Computed values

| compound | symmetry | system | functional | remark | result | experiment |
|---|---|---|---|---|---|---|
| ordered YAgSe1.5S0.5 | Cm, No. 8 | under 6 GPa | MACE-MPA-0 (machine-learned potential) | - | volume per atom 23 Å³ per atom | - |
| IrKS2 | R3m, No. 160 | -1.5% uniaxial strain parallel to [0001] | evGW@r2SCAN | - | theoretical E_g^dir 2.443 eV | - |
| ordered Cd0.75Hg0.25Pt | I4/mmm, No. 139 | - | r2SCAN | without LO-TO splitting | highest Γ-point phonon frequency 170 cm^-1 | - |
| Co2MnCrTa2 | C2/m, No. 12 | - | PBEsol | - | density of states N(E) averaged over approximately E_F ± 0.4 eV 1.220 states/eV per atom; spin polarisation near the Fermi level -3.12 %; G_H 121.3 GPa; E_VRH 315.2 GPa; highest Gamma-point phonon wavenumber of the calculated cell 339.1 cm^-1; maximum local spin moment 0.503 Bohr magnetons | - |
| β-magnesium silver antimonide | - | (100) in-plane biaxial strain of +2.25%, no out-of-plane cell relaxation | SCAN+rVV10 | - | density of states N(E) averaged over approximately E_F ± 0.2 eV 0.127 states/eV per atom; E(ε) − E(0) 10.24 meV per atom; average in-plane normal stress (+ tensile, − compressive) 3.133 GPa | - |
| CuPd5 | P4/mmm, No. 123 | - | HISS | - | theoretical energy gap 0.0 eV | - |
| VZrSnSe6 | R3 | - | BEEF-vdW | - | theoretical energy gap 0.0 eV | - |
| Sn2Si2CGe3 | Amm2, No. 38 | -3% uniaxial strain parallel to [001] | LDA | - | theoretical energy gap 0.0 eV | - |
| KPS2 | P-3m1, No. 164 | - | PBEsol | - | lowest Γ-point phonon frequency excluding acoustic modes (imaginary reported as negative) -116.2 cm^-1; mean high-frequency relative permittivity 12.20; energy at which optical absorption first reaches 10 per micrometre 1.523 eV; 589 nm reflectivity 49.64 %; real refractive index (589 nm) 5.076; imaginary refractive index (589 nm) 1.844 | - |
| CdAlAsSe | R3m | - | PBEsol | without LO-TO splitting | highest Γ-point phonon frequency 339 cm^-1 | - |
| FrInO2 | I-42d | - | r2SCAN | - | volume per atom 22 Å³ per atom | - |
| ordered RbInSi0.5Ge1.5O6 | P1, No. 1 | - | r2SCAN | without LO-TO splitting | highest Γ-point phonon frequency 966 cm^-1 | - |
| Cu2Sn3Al | Fmm2, No. 42 | -2.4% uniaxial strain parallel to [010] | PBEsol+D3 | - | density of states N(E) averaged over approximately E_F ± 0.2 eV 0.363 states/eV per atom | - |
| GaW2Ta | P4/mmm, No. 123 | - | PBEsol | without LO-TO splitting | highest Γ-point phonon frequency 232 cm^-1 | - |
| InAuLaGe2 | I-4m2, No. 119 | - | r2SCAN-L | - | density of states N(E) averaged over approximately E_F ± 0.2 eV 0.367 states/eV per atom | - |
| montroydite (HgO) | Pnma | +2% biaxial strain in the (001) plane | HSE06+D3 | - | lowest Γ-point phonon frequency excluding acoustic modes (imaginary reported as negative) 35.73 cm^-1 | - |
| C11b molybdenum digermanide | - | strained +4.5% in shear between [001] and [100] | WC | - | density of states N(E) averaged over approximately E_F ± 0.2 eV 0.267 states/eV per atom; average Fermi velocity 4.013 10⁵ m/s; E(ε) − E(0) 14.08 meV per atom; shear stress component 6.704 GPa | - |
| LiAuS | Cmcm | - | vdW-DF3-opt2 | - | volume per atom 20 Å³ per atom | LiAuS (Fddd): volume 18.69 Å³/atom (153 K, diffraction) |
| GaPSiSe | P3m1, No. 156 | lattice fixed to that of GaPSiS | MGGAC | - | theoretical E_g^dir 2.599 eV | - |
| RbAuC2 | P4/mmm | - | TM | - | volume per atom 25 Å³ per atom | - |
| PtRh2Pd | I-4m2, No. 119 | - | PBEsol | - | ρ × λ (directional average) 4.745 10⁻¹⁶ Ω m²; basal-plane ρλ 4.225 10⁻¹⁶ Ω m²; ρλ along the c-axis 6.295 10⁻¹⁶ Ω m²; Poisson's ratio ν_H in the Hill approximation 0.312; speed of sound (longitudinal, polycrystalline) 5.349 km s⁻¹; speed of sound (shear waves, polycrystal) 2.796 km s⁻¹ | - |
| molybdenum monoarsenide | Cmcm, No. 63 | - | PBEsol | - | density of states N(E) averaged over approximately E_F ± 0.2 eV 0.887 states/eV per atom; average Fermi velocity 4.139 10⁵ m/s; polarization-averaged intraband plasma energy 5.733 eV; ρ × λ (directional average) 7.456 10⁻¹⁶ Ω m² | - |
| MoCu4Al3 | P4/mmm | - | HSE06 | - | B_0 143 GPa | - |
| HfMg2S3O | Cm, No. 8 | - | r2SCAN | without LO-TO splitting | highest Γ-point phonon frequency 547 cm^-1 | - |
| SnIn | P4/mmm, No. 123 | -1% uniaxial strain parallel to [100] | optPBE-vdW | doubtful: the k-mesh, or the interpolation on it, may be too coarse | lowest Γ-point phonon frequency excluding acoustic modes (imaginary reported as negative) 24.18 cm^-1 | - |
| HfZr3In2 | P-3m1 | - | PET-OMAD-S (machine-learned potential) | - | speed of sound (shear waves, polycrystal) 2.299 km s⁻¹; θ_D from elastic constants 275.1 K | - |
| ordered WAl0.5Ga0.5S4 | Cm, No. 8 | - | PBEsol | - | density of states N(E) averaged over approximately E_F ± 0.4 eV 0.190 states/eV per atom; G_H 44.18 GPa; E_VRH 107.6 GPa; highest Gamma-point phonon wavenumber of the calculated cell 435.8 cm^-1; WAlS4–WGaS4 mixing energy (C2/m endmembers as reference) 1.129 meV per atom; Poisson's ratio ν_H in the Hill approximation 0.218 | - |
| CuRb5O2Te | P4/mmm, No. 123 | - | LAK | doubtful: it includes the strain energy of another functional's geometry | E_f -1.2 eV/atom | - |
| HfTaMo2 | Fm-3m | - | SevenNet-0 (machine-learned potential) | - | speed of sound (longitudinal, polycrystalline) 4.041 km s⁻¹; speed of sound (shear waves, polycrystal) 1.101 km s⁻¹; θ_D from elastic constants 143.6 K | - |
| Co2CsP2 | I4/mmm, No. 139 | +1.6% uniaxial strain parallel to [001] | r2SCAN | - | theoretical energy gap 0.0 eV | - |
| W3GeO8 | Immm | - | PBEsol | - | speed of sound (shear waves, polycrystal) 3.225 km s⁻¹; θ_D from elastic constants 488.5 K | - |
| CaTa2O6 | C2/m | - | rVV10 | doubtful: it includes the strain energy of another functional's geometry | E_f -3.2 eV/atom | - |